First-principles data

We ran r2SCANh on Cu15 Ge8 In1 S32 Zn8 (P-4, #81) and found that its volume is 19.0 Å³ per atom.
When trivanadium silicide (V3Si) (P4_2/n, #86) is calculated with DFT-r2SCAN, the volume is 13.3 Å³ per atom. Experiment gives V3Si (Pm-3n) a volume of 13.24 Å³/atom (diffraction).
We ran DFT-r2SCAN on As8 Tc1 W3 (C2/m, #12) and found that its volume is 16.9 Å³ per atom.
When CsCl-type YIr is calculated with DFT-r2SCAN, the volume is 19.9 Å³ per atom. In experiments on YIr (Pm-3m), the volume is 19.65 Å³/atom (diffraction).
We ran r2SCAN+rVV10 on ZnGa2Ge2Te2S (P-3m1) and found that its volume is 25.7 Å³ per atom.
When As6S5 (P1) is calculated with r2SCAN+rVV10, the volume is 25.6 Å³ per atom.
We ran DFT-r2SCAN on La1 O4 Sc2 (Cmcm, #63) and found that its volume is 12.7 Å³ per atom.
When LiBaCuSiTe4 (I-4) is calculated with DFT-HSE06, the volume is 31.0 Å³ per atom.
We ran DFT-r2SCAN on NaPdSi (P4/nmm) and found that its volume is 20.0 Å³ per atom.
We ran DFT-r2SCAN on C1 N2 Re6 Ru1 (P-6m2, #187) and found that its volume is 11.7 Å³ per atom.
When corundum-type cobalt(III) oxide is calculated with r2SCAN+U, the volume is 8.5 Å³ per atom.
We ran r2SCAN+rVV10 on Ga2 In1 Os1 (P4_2/mnm, #136) and found that its volume is 19.0 Å³ per atom.
We ran DFT-r2SCAN on CaNi9Rh3Ge2As5 (Pm) and found that its volume is 14.2 Å³ per atom.
When RbKSn2O3 (R-3m) is calculated with DFT-HSE06, the volume is 22.8 Å³ per atom.
We ran r2SCAN+rVV10 on Be6 Mg2 Se5 Te3 (P1, #1) and found that its volume is 21.2 Å³ per atom.
We ran r2SCAN+rVV10 on Cd1 In31 P31 Te1 (R3m, #160) and found that its volume is 25.8 Å³ per atom.